Simulation summary

## AlGaInP3 (space group P3m1), -2% biaxial strain in the (0001) plane
DFT (PBEsol) results
volume: 21 Å³/atom

## Sn3WO8 (space group Pmmm), -0.5% biaxial strain in the (100) plane
DFT (PBEsol) results
remark: doubtful
N(E) within ~0.4 eV of E_F: 0.333 states/eV per atom

## ZnSnPAs (space group I212121)
MACE-MPA-0 (machine-learned potential) results
K_0: 66 GPa

## SiGe5N8 (space group Pm), +0.75% uniaxial strain along [001]
mBJ results
remark: doubtful
hole conductivity effective mass (directional harmonic mean): 5.629 m_0

## Cu9CeMg2 (space group P63/mmc), -3% biaxial strain in the (11-20) plane
r2SCAN meta-GGA results
calculated energy band gap: 0.0 eV
lab value: unstrained Cu9CeMg2 (P63/mmc): band gap = 0 eV (a metal, no gap)

## GaNiLiF6 (space group P-31c)
PBE+U results
heat of formation: -2.8 eV/atom

## SiGe (space group Cm), -1.6% biaxial strain in the (010) plane
DFT (PBE) results
volume: 22 Å³/atom

## PbBi2Ca (space group P4/mmm)
BLYP results
remark: doubtful
mean Fermi velocity ⟨v_F⟩: 6.482 10⁵ m/s